DFT results

r2SCAN predicts that zinc blende silicon carbide (uniaxial [110] strain of -1.6%) has a hole effective mass (harmonic mean over directions) of 0.486 mₑ, an energy difference ΔE with respect to the unstrained lattice of 4.068 meV atom⁻¹ and a σ_uniaxial (tensile > 0) of -8.098 GPa. Experiment gives unstrained SiC (3C, F-43m) a hole mass of 0.45 m_e.
BLYP predicts that InB3P4 [#215] (remark: doubtful: the gap is so narrow that the bands may be inverted) has a hole effective mass (harmonic mean over directions) of 0.285 mₑ.
r2SCAN predicts that Na2HgO2 [#139] (ε_biax = -4.5% in the (001) plane, all other strains zero) (remark: doubtful) has a hole effective mass (harmonic mean over directions) of 1.862 mₑ.
PBEsol gives Al2BP3 [#119] (uniaxial [100] strain of -1%) a hole effective mass (harmonic mean over directions) of 0.331 mₑ, an energy difference ΔE with respect to the unstrained lattice of 0.898 meV atom⁻¹ and a σ_uniaxial (tensile > 0) of -1.667 GPa.
PBEsol predicts that cubic sodium antimonide has a hole effective mass (harmonic mean over directions) of 0.153 mₑ, a Voigt–Reuss–Hill shear modulus of 11.87 GPa, a VRH Young's modulus of 30.35 GPa, an elastic tensor component C11 of 27.08 GPa and an elastic tensor component C12 of 20.80 GPa.
r2SCAN gives In2AlSbAs2 [I-4m2] a hole effective mass (harmonic mean over directions) of 0.094 mₑ.
TASK gives defect chalcopyrite cadmium thiogallate [#82] (external pressure of 3 GPa) a hole effective mass (harmonic mean over directions) of 0.498 mₑ. Experimentally, CdGa2S4 (I-4) at ambient pressure has a hole mass of 0.59 m_e (single crystal, 10 K, analysis of measured exciton spectra).
LDA gives indium(I) bromide (InBr) [#63] a hole effective mass (harmonic mean over directions) of 0.215 mₑ.